Calculated properties

HISS run on (010)-oriented Sc2HfNiCu2Al3 surface [No. 38], 12.0-Å-thick slab finished: computed band-gap energy = 0.0 eV
N12-SX run on (010)-oriented LiLa2O3H surface [No. 71], 7.5-Å-thick slab finished: computed band-gap energy = 3.8 eV
r²SCAN run on (11-20)-oriented Ba3SnN surface [No. 194], 7.6-Å-thick slab finished: computed band-gap energy = 0.0 eV
HSE06+D3(BJ) run on TaSnSe4 [No. 12], nanosheet, thickness of 3 layers finished: computed band-gap energy = 0.0 eV
r²SCAN run on (11-20)-oriented BaPdNiGa surface [No. 160], 4.3-Å-thick slab finished: computed band-gap energy = 0.0 eV
HSE06 run on Cs5CuSb2 [No. 166] finished: computed band-gap energy = 1.4 eV
HSE06+D3 run on NiO2 [No. 186], nanosheet, thickness of 3 layers finished: computed band-gap energy = 2.7 eV
PBEsol+D3(BJ) run on Ba2Ca2Ag4TeS3F4 [No. 107] finished: computed band-gap energy = 1.1 eV
HSE06@PBE run on matlockite-type BaFI [P4/nmm], (100) surface, 6.9 Å film finished: computed band-gap energy = 4.1 eV
r²SCAN run on (100)-oriented VNiSi surface [No. 62], 5.9-Å-thick slab finished: computed band-gap energy = 0.0 eV
HSE06 run on Ge2ZnO2Cl2 [No. 2] finished: computed band-gap energy = 3.4 eV
PBEsol run on (010)-oriented Ga2AlP2Sb surface [No. 8], 6.0-Å-thick slab (remark: doubtful: the gap is so narrow that the bands may be crossed or inverted) finished: computed band-gap energy = 0.1 eV
HSE06 run on (100)-oriented BaScP surface [No. 129], 10.5-Å-thick slab finished: computed band-gap energy = 0.0 eV
rMS-RPBEl run on ScIn3GaN5 [R3m], (11-20) surface, 3.4 Å film finished: computed band-gap energy = 1.5 eV
HSE06 run on CoGaGe [F-43m], (110) surface, 5.9 Å film finished: computed band-gap energy = 0.0 eV
PBEsol+DMFT run on (110)-oriented Sc5RhGa4 surface [No. 123], 7.0-Å-thick slab finished: computed band-gap energy = 0.0 eV
HSE06 run on Ti2SnO6 [No. 162] finished: computed band-gap energy = 3.5 eV
r²SCAN run on (110)-oriented B2 PtAl surface [No. 221], 6.5-Å-thick slab finished: computed band-gap energy = 0.0 eV; vs measured: bulk PtAl (cubic chiral B20 (FeSi type), P213): band gap = 0 eV (metallic, no gap)
PBEsol run on ordered Ga0.4Al0.6As [No. 8] finished: computed band-gap energy = 1.3 eV
SOGGA run on Co2Pt7 [No. 69] finished: computed band-gap energy = 0.0 eV
PBEsol run on (11-20)-oriented CoCu5Sn6 surface [No. 148], 3.5-Å-thick slab finished: computed band-gap energy = 0.0 eV
HSE06 run on La2Ir2Au [No. 10] finished: computed band-gap energy = 0.0 eV
SOGGA11 run on SrCuAlN [P4/nmm] finished: computed band-gap energy = 0.0 eV
HSE06 run on (100)-oriented Ba2Au5Ga surface [No. 107], 13.0-Å-thick slab finished: computed band-gap energy = 0.0 eV